First-principles data

InB4N5 (I-4m2); DFT-HSE06; calculated min. direct gap 2.965 eV
vanadium disulfide (R3m), uniaxial [1-100] strain of -1.2%; HSE06+D3(BJ) (remark: without LO-TO splitting); highest-frequency Γ mode without LO–TO splitting 487 cm⁻¹; vs expt.: unstrained VS2 (P-3m1): highest zone-centre phonon = 390 cm⁻¹ (powder, 5 K, far-infrared absorption in a CsI pellet)
LuCo3B2 (P6/mmm); DFT-PBEsol; bulk resistivity at room temperature 13.9 micro-ohm cm
GeS2 (I-42d), -1.2% biaxial strain in the (110) plane; HISS; calculated min. direct gap 4.609 eV; strain energy per atom 1.100 meV per atom; mean in-plane stress (negative in compression) -0.614 GPa
Cs3RbBr8 (Cm); Hartree-Fock (remark: doubtful: it includes the strain energy of another functional's geometry); CsBr2–RbBr2 mixing energy (C2/m endmembers as reference) 1.696 meV per atom
Ca2LuWO6 (C2/m), same cell size and shape as Sr2LuWO6; DFT-PBEsol; lowest ω_opt(Γ) (< 0 if imaginary) 81.23 cm⁻¹
NaLi3Te2 (P-4m2); DFT-HSE06; calculated min. direct gap 3.367 eV
AlTe (R-3m), +1.5% biaxial strain in the (0001) plane, other dimensions held; PBEsol+D3; calculated bandgap energy 0.69 eV